Simulation summary

When InAuPdZr (#216) (-2% biaxial strain in the (111) plane) is calculated with hybrid DFT (HSE06), the calculated VBM–CBM gap is 0.00 eV.
When Sn2Ru3Nb2 (#160) is calculated with hybrid DFT (HSE06), the volume per atom is 17.2 Å³ per atom.
We ran rVV10 on C10H22MnN4O16P4 (#2) (at 7.5 GPa) and found that its net spin moment is 0.09 μB/atom.
When open-framework Si (Si24) (+2.25% shear strain between [010] and [100]) is calculated with B3PW91, the calculated minimum direct energy gap is 1.583 eV. As measured, unstrained Si (Cmcm) has a smallest direct gap of 1.39 eV (powder, optical absorption edge).